Computed values

Formula; Symmetry; Functional; Result; experimental value
NaNbO3; Pnma, no. 62; r2SCAN meta-GGA; volume 12 A^3/atom; NaNbO3 (Pbcm): volume = 11.89 Å³/atom (diffraction)
ilmenite-type MgGeO3; -; HSE06 hybrid DFT; E_f -2.2 eV per atom; MgGeO3 (phase not stated): formation enthalpy = -1208.3 kJ/mol (298 K)
Cu2ZnB2S5; C2221, no. 20; HSE06 hybrid DFT; calculated energy band gap 2.9 eV; -
Bh CoPt; P-6m2; r2SCAN meta-GGA; E_f 0.0 eV per atom; CoPt (P4/mmm): formation enthalpy = -0.13 eV/atom (thermochemical compilation)